formula, symmetry, case, experiment, theory, remark, result
silicon (Si), -, P = 10 GPa, "Si (Fd-3m) at ambient pressure: volume = 20.02 Å³/atom (298 K, diffraction)", PET-MAD-S 1.6 (machine-learned potential), -, volume 18.4 Å³ per atom
rutile tin dioxide, -, (001)-plane biaxial strain: +0.8%, unstrained SnO2 (P42/mnm): electron mass = 0.3 m_e (density-of-states), DFT-PBE, -, mean electron mass 0.17 electron masses
Rb2SnI6, Fm-3m, -, -, r2SCAN0, -, calculated smallest direct gap 1.679 eV
La5ScO9, R3, -, -, rSCAN, doubtful: it includes the strain energy of another functional's geometry, energy of formation -3.73 eV per atom
Al2 C4 Mo3 Ti3, "P-3m1, no. 164", -, -, DFT (r2SCAN), -, volume 12.3 Å³ per atom
cinnabar HgTe, P3121, -, "HgTe (F-43m): band gap = 0 eV (a semimetal, at an unstated temperature)", HSE06@PBE, -, calculated smallest direct gap 0.911 eV
BiAlO3, R3m, -, -, SevenNet-0 (machine-learned potential), -, volume 11.5 Å³ per atom
ordered Sn0.3Si0.7, "R3m, no. 160", "-3% equibiaxial strain in (0001), other strain components zero", -, DFT-PBEsol, -, mean distance to the nearest neighbour 2.378 Å; shortest distance from Si to its first shell of neighbours 2.298 Å; longest distance from Si to its first shell of neighbours 2.563 Å
spinel hafnium(IV) nitride, -, -, "Hf3N4 (I-43d): band gap = 1.8 eV (at an unstated temperature, by x-ray absorption and emission)", HSE06@PBE, -, calculated smallest direct gap 2.178 eV
C3 Ge2 Si4 Zr1, "R3m, no. 160", P = 9 GPa, -, GFN1-xTB (tight binding), doubtful: this method may have relaxed the cell to another structure than the given one, volume 14.9 Å³ per atom
Co1 Cu5 Sn6, "P-3m1, no. 164", "+2% strain along the [1-100] axis, no transverse cell relaxation", -, DFT-PBEsol, -, "density of states within about 0.4 eV of the Fermi level 0.449 states/eV per atom; energy relative to the unstrained cell 3.557 meV/atom; uniaxial stress, positive in tension 2.797 GPa"
marcasite-type RuAs2, Pnnm, +1.6% biaxial strain in the (001) plane, -, MACE-MPA-0 (machine-learned potential), -, "energy relative to the unstrained cell 10.65 meV/atom; mean in-plane stress, positive in tension 5.957 GPa"
Ruddlesden-Popper strontium orthostannate, "I4/mmm, no. 139", "+1.6% equibiaxial strain in (110), other strain components zero", -, mBJ, -, mean electron mass 0.44 electron masses
zinc selenide (ZnSe), "P4/nmm, no. 129", (001)-plane biaxial strain: -1.5%, "unstrained ZnSe (zinc blende, F-43m): highest zone-centre phonon = 205 cm⁻¹ (powder, 300 K, Raman scattering)", PBE+D3(BJ), without LO-TO splitting, top optical phonon 249 cm⁻¹
Br12 Cs4 Nb1 Tl1, "R-3m, no. 166", -, -, SevenNet-l3i5 (machine-learned potential), -, lowest optical phonon at the zone centre (negative if imaginary) 16.76 cm⁻¹
Al5 Cu1, "Amm2, no. 38", -, -, EAM (force field), doubtful: it relaxed to a cell whose proportions differ from the given one's by over 8%; without LO-TO splitting, top optical phonon 285 cm⁻¹